Calculated properties

Crystal & Symmetry & Case & measured & Functional & Remark & Result \\
\hline
ordered ZnS$_{0.875}$Se$_{0.125}$ & P3m1, #156 & +2% uniaxial strain along [0001] & - & DFT-LDA & - & strain averaged over the two transverse directions -0.504 % \\
AgCuMn$_{2}$O$_{4}$ & P6$_{3}$/mmc, #194 & - & - & r2SCAN meta-GGA & - & magnetic moment per atom 1.0 Bohr magnetons per atom \\
theta-alumina & C2/m, #12 & +2.4% uniaxial strain along [001] & unstrained Al2O3 (C2/m): volume 9.37 Å³/atom (diffraction) & MACE-MPA-0 (machine-learned potential) & - & average volume per atom 10 Å³ per atom \\
ordered Hf$_{0.5}$Zr$_{0.5}$SSe & P$\bar{3}$m1, #164 & +3% uniaxial strain along [1-100], other dimensions held & - & PBE+D3(BJ) & - & mean nearest-neighbour distance 2.617 angstrom; distance from selenium to the closest atom in its first coordination shell 2.663 angstrom; longest Se bond length in the first coordination shell 2.684 angstrom \\
CdSnBr6 & R3 & - & - & PBE+D3(BJ) & - & VRH shear modulus G 6.97 GPa; isotropic Young's modulus in the Voigt–Reuss–Hill (VRH) scheme 17.77 GPa; second-order elastic constant C$_{11}$ 30.82 GPa; second-order elastic constant C$_{12}$ 13.01 GPa; second-order elastic constant C$_{13}$ 4.58 GPa \\
B2 potassium iodide & - & - & KI (Fm-3m): band gap 6.3 eV & GW (G₀W₀@LDA) & - & calculated direct band gap 5.464 eV \\
Ru$_{9}$Rh & P$\bar{6}$m2, #187 & -3% biaxial strain in the (0001) plane & - & DFT (PBEsol) & - & DOS near E$_{F}$ (about ±0.2 eV) 0.778 states/eV per atom; energy relative to the unstrained structure 61.12 meV per atom; ⟨σ$_{∥}$⟩ (tension positive) -26.01 GPa \\
ZrSiC2 & P3m1 & - & - & DFT (PBE) & - & average volume per atom 13 Å³ per atom \\
SnSi3CGe3 & Cm & -1.5% biaxial strain in the (010) plane & - & PET-OMAD-S (machine-learned potential) & - & energy relative to the unstrained structure 3.967 meV per atom; ⟨σ$_{∥}$⟩ (tension positive) -2.246 GPa \\
VMoN2 & P-6m2 & on the lattice of NbMoN2 & - & DFT (PBE) & - & mean nearest-neighbour distance 2.193 angstrom; ⟨d⟩ from the V site to its 6 NNs 2.162 angstrom \\
rubidium molybdate (Rb$_{2}$MoO$_{4}$) & Fd$\bar{3}$m, #227 & - & Rb2MoO4 (C2/m): formation enthalpy -1493.7 kJ/mol & r2SCAN meta-GGA & doubtful: it includes the strain energy of another functional's geometry & formation enthalpy -2.2 eV per atom \\
Re$_{4}$S$_{5}$Se$_{3}$ & No. 8 & - & - & PBE+D3(BJ) & - & ⟨d⟩ from the Re site to its 6 NNs 2.458 angstrom \\
InGaS$_{3}$ & R3c, #161 & - & - & SCAN & - & electron band mass 0.09 m_0 \\
HfVSe$_{2}$Te$_{2}$ & - & 2D sheet & - & DFT (PBE) & - & a-axis lattice constant 3.697 angstrom; b lattice parameter 6.381 angstrom; mean nearest-neighbour distance 2.639 angstrom; height difference Δz between the highest and lowest atoms 3.418 angstrom; distance from hafnium to the closest atom in its first coordination shell 2.615 angstrom; longest Hf bond length in the first coordination shell 2.910 angstrom \\
gamma-copper(I) bromide & - & - & bulk modulus 36.6 GPa (powder, high-pressure neutron diffraction) & DFT (PBEsol) & doubtful & B$_{0}$ 55 GPa \\
low cristobalite (silica) & - & - & - & non-SCC DFTB (tight binding) & - & min. optical phonon freq. at Γ (imag. as negative) 35.73 cm^-1 \\
KLaZr$_{2}$O$_{6}$ & P4/mmm, #123 & - & - & optB88-vdW & - & formation enthalpy -3.7 eV per atom \\
CuAu-I ordered InGaAs2 & P-4m2 & - & - & r2SCAN meta-GGA & - & average volume per atom 26 Å³ per atom \\
ScGeSe$_{2}$I & I$\bar{4}$m2, #119 & - & - & DFT (PBEsol) & - & formation enthalpy -0.8 eV per atom \\
TiCo2Pd & P4mm & - & - & DFT (PBE) & - & magnetic moment per atom 0.9 Bohr magnetons per atom \\
Cs$_{2}$CaV$_{4}$O$_{12}$ & P4/mmm, #123 & - & - & DFT (PBEsol) & - & electron band mass 2.10 m_0 \\
Mg3Zn2CdTe6 & P31m & - & - & DFT (PBEsol) & doubtful & ⟨ε$_{∞}$⟩ 7.155; static refractive index n(0) averaged over directions 2.675 \\
GeSi$_{2}$ & P3m1, #156 & - & - & GFN1-xTB (tight binding) & - & directionally averaged hole effective mass (harmonic mean) 0.247 m_0 \\
monoclinic AlNbO4 & C2/m & +4.5% biaxial strain in the (100) plane, other dimensions held & - & DFT (PBE) & doubtful & directionally averaged hole effective mass (harmonic mean) 4.320 m_0 \\
S & P3121 & - & S (Fddd): volume 25.76 Å³/atom (298 K, diffraction) & PW91 & doubtful: it relaxed to a cell whose proportions differ from the given one's by over 8% & average volume per atom 28 Å³ per atom \\
Al6C3As2 & R-3m & - & - & DFT (PBE) & - & theoretical density 3.436 g cm⁻³; mean nearest-neighbour distance 2.131 angstrom; a-axis lattice constant 3.549 angstrom; c lattice constant 46.23 angstrom; ⟨d⟩ from the As site to its 4 NNs 2.389 angstrom \\
ilmenite-type ZnGeO3 & R-3 & +0.5% biaxial strain in the (10-10) plane & - & rigid-ion Morse (force field) & - & energy relative to the unstrained structure 0.531 meV per atom; ⟨σ$_{∥}$⟩ (tension positive) 1.758 GPa \\
hawleyite (cadmium sulfide) & - & -1.5% biaxial strain in the (001) plane, other dimensions held & unstrained CdS (P63mc): static permittivity 9.02 (300 K, for shear acoustic mode) & DFT (PBE) & doubtful & static k value 10 \\
tetragonal hafnium oxide & - & - & HfO2 (phase not stated): formation enthalpy -1094 kJ/mol & DFT (PBE) & doubtful: it includes the strain energy of another functional's geometry & formation enthalpy -3.6 eV per atom \\
niobium phosphide (NbP) & I4$_{1}$md, #109 & +1% biaxial strain in the (001) plane & - & DFT (PBE) & - & average volume per atom 16 Å³ per atom \\
HfVCSi & R3m, #160 & at 10 GPa & - & DFT (PBEsol) & doubtful: the average over energy may be far from the value at the Fermi level itself, and can even change the other way & DOS near E$_{F}$ (about ±0.2 eV) 0.678 states/eV per atom \\
Co2PBi & P-6m2 & - & - & DFT-LDA & - & average volume per atom 15 Å³ per atom \\